Within optB88-vdW, tetragonal NbSiAs (P4/nmm) (on the lattice of NbSiSb) is found to have an electronic DOS in a window of about ±0.2 eV centered on the Fermi energy of 0.288 states/eV per atom. Within GGA-PBEsol, body-centered cubic Nb (-2% biaxial strain in the (001) plane) is found to have an electronic DOS in a window of about ±0.2 eV centered on the Fermi energy of 1.480 states/eV per atom, a mean Fermi speed of 5.691 10⁵ m/s, a directionally averaged bare plasma frequency of 9.573 eV, an ωp (basal plane) of 9.675 eV, a c-axis Drude plasma frequency of 9.364 eV and a direction-averaged resistivity scaling figure of merit (ρ0λ) of 3.764 10⁻¹⁶ Ω m². As measured, unstrained Nb (Im-3m) has a plasma energy of 7.21 eV (from infrared Drude fit, optical), a plasma energy of 7.91 eV (from infrared Drude fit, optical) and a product of resistivity and mean free path of 3.7 10⁻¹⁶ Ω m² (the empirical constant of Goodman and Kuhn). L21 NbCo2Al was studied in DFT-LDA, where its electronic DOS in a window of about ±0.2 eV centered on the Fermi energy equals 0.689 states/eV per atom, its mean Fermi speed equals 2.300 10⁵ m/s, its near-EF spin polarization equals 3.80 % and its maximum local spin moment equals 0.885 Bohr magnetons. Measurements on it find an ordered moment of 0.67 μB (for Co). tetragonal CaLa2Zn (P4/mmm) (-0.8% biaxial strain in the (100) plane) was studied in r2SCAN meta-GGA, where its electronic DOS in a window of about ±0.2 eV centered on the Fermi energy equals 1.062 states/eV per atom, its mean Fermi speed equals 2.551 10⁵ m/s, its E_strained − E_unstrained equals 0.466 meV/atom and its average in-plane normal stress (+ tensile, − compressive) equals -0.305 GPa. Within r²SCAN+rVV10, L12 Fe3Pt (+2.4% biaxial strain in the (110) plane) is found to have an electronic DOS in a window of about ±0.2 eV centered on the Fermi energy of 0.677 states/eV per atom, a mean Fermi speed of 3.763 10⁵ m/s, a near-EF spin polarization of -69.21 %, a maximum local spin moment of 3.105 Bohr magnetons, an E_strained − E_unstrained of -3.339 meV/atom and an average in-plane normal stress (+ tensile, − compressive) of 2.043 GPa. When unstrained Fe3Pt (Cu3Au type, Pm-3m) is measured, the ordered moment is 2.7 μB (for Fe, 4.2 K, atomically ordered). orthorhombic Mn3Ga2Al (Cmmm) was studied in mBEEF, where its electronic DOS in a window of about ±0.2 eV centered on the Fermi energy equals 0.467 states/eV per atom, its near-EF spin polarization equals -36.09 % and its maximum local spin moment equals 2.932 Bohr magnetons. trigonal Ge2SSe2Te (P3m1) was studied in HSE06 hybrid DFT, where its electronic DOS in a window of about ±0.2 eV centered on the Fermi energy equals 0.359 states/eV per atom. D022 TaPt3 (I4/mmm) was studied in GGA-PBEsol, where its electronic DOS in a window of about ±0.2 eV centered on the Fermi energy equals 0.387 states/eV per atom, its mean Fermi speed equals 5.349 10⁵ m/s, its VRH shear modulus G equals 126.2 GPa, its E_VRH equals 331.3 GPa, its elastic constant C11 equals 406.8 GPa and its elastic constant C12 equals 243.0 GPa. monoclinic TaNbSi4 (Cm) was studied in rMS-RPBEl, where its electronic DOS in a window of about ±0.2 eV centered on the Fermi energy equals 0.549 states/eV per atom. Within r2SCAN meta-GGA, cubic ScReNi4 (F-43m) is found to have an electronic DOS in a window of about ±0.2 eV centered on the Fermi energy of 0.870 states/eV per atom, a near-EF spin polarization of -65.78 % and a maximum local spin moment of 1.588 Bohr magnetons. tetragonal TiTa2W5 (I4/mmm) was studied in HSE06 hybrid DFT, where its electronic DOS in a window of about ±0.2 eV centered on the Fermi energy equals 0.764 states/eV per atom. tetragonal AuAg2Zn (I-4m2) was studied in optB86b-vdW, where its electronic DOS in a window of about ±0.2 eV centered on the Fermi energy equals 0.280 states/eV per atom and its mean Fermi speed equals 12.84 10⁵ m/s.